Computed values

crystal, space group, system, measured, functional, remark, result
NpAl2, P6/mmm, -, -, PBEsol, -, bulk modulus B 87 GPa
CdHgZn4Se2Te4, C222, 1 + 1 superlattice, -, r2SCAN, -, volumetric mass density 6.648 g/cm³; ⟨dNN⟩ 2.650 Å; unit-cell edge length a 4.250 Å; lattice parameter b 7.435 Å; length of lattice vector c 19.65 Å; average nearest-neighbor distance around Cd (CN = 4) 2.835 Å
rhombohedral Ti₂Ru₃BiSb, No. 160, 1:1 superlattice, -, BLYP, doubtful: it includes the strain energy of another functional's geometry, E_form -0.18 eV/atom
orthorhombic AuIn, No. 62, -, -, MACE-MPA-0 (machine-learned potential), -, cell volume per atom 22.1 Å^3/atom
B2 MgLi, No. 221, -, -, PBEsol, -, electronic density of states near the Fermi level (within about 0.4 eV) 0.411 states/eV per atom
CsRbCaMgSb2, Pmm2, 1 + 1 superlattice, -, revTPSS, doubtful, mh* (harmonic average over directions) 0.819 mₑ
orthorhombic Co₂Ni, No. 62, -, -, PBEsol, -, net magnetization 1.29 μ_B/atom
monoclinic ordered Ti₃Ta₀.₅Nb₀.₅, No. 11, 2:2 superlattice, -, TASK, -, electronic density of states near the Fermi level (within about 0.4 eV) 1.105 states/eV per atom
CrB-type YGe, Cmcm, -, "a = 4.262, b = 10.694, c = 3.941 Å (powder, diffraction, on the paper's own axes)", r2SCAN, -, volumetric mass density 5.899 g/cm³; ⟨dNN⟩ 2.830 Å; unit-cell edge length a 4.280 Å; lattice parameter b 10.73 Å; length of lattice vector c 3.960 Å; average nearest-neighbor distance around Ge (CN = 9) 2.962 Å
orthorhombic InGa₂AsPSb, No. 31, 2:2 superlattice, -, PET-MAD-S 1.6 (machine-learned potential), -, E_form -0.32 eV/atom
monoclinic U₂CuNiP₄, No. 11, 2:2 superlattice, -, PET-OMat-S (machine-learned potential), -, G_Hill 71.39 GPa; VRH Young's modulus 180.3 GPa; ν (Hill average) 0.263; polycrystalline longitudinal sound velocity 4.894 km/s; aggregate shear-wave velocity VS 2.775 km/s; θD from elastic constants 363.3 K
CoNi3Se4, P-43m, -, -, HSE06, doubtful, maximum local spin moment 2.190 μB